Computed values

PbO, sheet by HSE06@PBE -> conduction band minimum below the vacuum level 2.18 eV
WO3 (P4/nmm) by GGA-PBEsol -> average volume per atom 13.9 Å3/atom; vs experimental value: volume 13.83 Å³/atom (diffraction)
AsI3 (R-3, #148), at 4 GPa by r2SCAN+D3(BJ) -> a-axis lattice constant 6.817 Å, cell parameter along the c axis 18.98 Å, theoretical density 5.944 g/cm^3, relative change in volume ΔV/V_0 -17.49 %; vs experimental value: AsI3 (DO5, R-3) at ambient pressure: a = 7.19, c = 21.38 Å; AsI3 (hexagonal, R-3) at ambient pressure: density 4.73 g/cm³ (298 K)
AgCu2Co (P-6m2, #187) by GGA-PBEsol -> theoretical density 9.662 g/cm^3, mean nearest-neighbour (NN) spacing 2.522 Å, a-axis lattice constant 2.617 Å, cell parameter along the c axis 8.518 Å, mean distance between the cobalt site and the 12 closest atoms 2.554 Å
PtP2SnSe6 (C2), +1% uniaxial strain along [001] by HSE06@PBE -> computed minimum direct band gap 1.336 eV
tetragonal ZrO2 by SCAN -> enthalpy of formation -3.82 eV atom⁻¹; vs experimental value: ZrO2 (monoclinic, P21/c): formation enthalpy -1100 kJ/mol (298 K)
Ti3SiO8 (P2/m), -2.4% biaxial strain in the (001) plane by LAK (remark: doubtful) -> average electron effective mass 1.08 m_e
ZrWC (P3m1, #156) by PET-OMat-S (machine-learned potential) -> Hill-averaged shear modulus G_H 88.78 GPa, Hill Young's modulus E_H 232.7 GPa, stiffness matrix element C11 372.4 GPa, stiffness matrix element C12 112.7 GPa, stiffness matrix element C13 125.9 GPa, stiffness matrix element C33 368.3 GPa